At the r2SCAN level, Ti4O7Te in Pmm2, #25 shows a calculated band gap E_g of 0.2 eV. When unstrained Ag (Fm-3m) is measured, the band gap is 0 eV (a metal, no gap). According to vdW-DF-cx, 4H-silver in P63/mmc, #194 (biaxial ε_∥ = -1.2%, (0001) plane) has a calculated band gap E_g of 0.0 eV. Measurements on Zr0.5Ti0.5O2 (alloy, Pbcn) find a band gap of 3.65 eV (diffuse reflectance at room temperature). At the PBE level, ordered Zr0.5Ti0.5O2 in C2/m, #12 shows a calculated band gap E_g of 2.7 eV. At the HSE06 level, TiZrCaBaO6 in F-43m, #216 (keeping the BaSrZrTiO6 lattice) shows a calculated band gap E_g of 3.9 eV. According to LDA, Ge4SSeTe2 in Cm, #8 (remark: doubtful: the gap is so narrow that the bands may be crossed or inverted) has a calculated band gap E_g of 0.1 eV. Experimentally, unstrained LaGaO3 (orthorhombic perovskite, Pnma) has a band gap of 4.4 eV. At the LDA level, rhombohedral perovskite lanthanum gallate (-0.75% axial strain in the [0001] direction) shows a calculated band gap E_g of 3.3 eV. In the lab, unstrained TiO2 (rutile, P42/mnm) shows a band gap of 3.0 eV. According to HSE06, TiO2 in P42/mnm (on the lattice of SnO2) has a calculated band gap E_g of 3.0 eV. According to HSE06, ScSbSeTe2 in P21/m, #11 (biaxial ε_∥ = -4.5%, (001) plane) (remark: doubtful: the k-points may have missed a band edge, or a crossing of bands) has a calculated band gap E_g of 1.3 eV. At the LDA level, cubic perovskite PTO shows a calculated band gap E_g of 1.5 eV. According to r2SCAN, Ti2HfPb3O9 in Cmmm, #65 (under 4 GPa) has a calculated band gap E_g of 2.5 eV. According to HSE06, SnAl2BaO6 in R32, #155 has a calculated band gap E_g of 1.7 eV. At the PBE level, a sheet of LaYTe6 (+0.75% biaxial strain in its plane) shows a calculated band gap E_g of 0.0 eV. Experimentally, Te (P3121) has a band gap of 0.33 eV (hexagonal). According to r2SCAN, trigonal Te in P3121 (remark: doubtful: so small a gap may close between the k-points) has a calculated band gap E_g of 0.1 eV. According to HSE06@PBE, AlGaIn2N4 in Cm, #8 has a calculated band gap E_g of 1.8 eV. At the r2SCAN level, SnZnFe4W2 in R-3m, #166 (nonmagnetic calculation) shows a calculated band gap E_g of 0.0 eV. In the lab, unstrained Ag2O (Pn-3m) shows a band gap of 1.2 eV (300 K). At the r2SCAN level, cubic silver(I) oxide in Pn-3m, #224 (biaxial ε_∥ = +1.6%, (001) plane) shows a calculated band gap E_g of 0.2 eV. At the HSE06 level, Zr3Sr2BaO9 in P-3m1, #164 shows a calculated band gap E_g of 4.8 eV. According to PBE, cubic sodium sulphide has a calculated band gap E_g of 2.4 eV. In the lab, Zn0.6Mg0.4O (alloy, wurtzite, P63mc) shows an optical gap of 4.35 eV (film, 298 K, approximate, excitonic absorption edge, barrier layers, optical transmittance). At the LDA level, Mg2Zn3O5 in R3m (at 3 GPa) shows a calculated band gap E_g of 1.6 eV. According to PBE+D3(BJ), ordered In0.5Ga0.5Se in R3m, #160 (+1.2% axial strain in the [11-20] direction) has a calculated band gap E_g of 0.3 eV. At the rev-vdW-DF2 level, ZrTaSnSe6 in P3m1 (-0.5% uniaxial strain along [11-20]) shows a calculated band gap E_g of 0.0 eV. According to GLLB-SC, Ca3SSe2 in P3m1, #156 has a calculated band gap E_g of 4.1 eV. At the B3LYP level, Al2Ga2AsSb3 in R3m, #160 (-1.5% axial strain in the [0001] direction) shows a calculated band gap E_g of 1.3 eV. At the PBE0@PBE level, Al2Ga4P5As in Pmm2, #25 (-0.5% axial strain in the [010] direction) shows a calculated band gap E_g of 2.7 eV.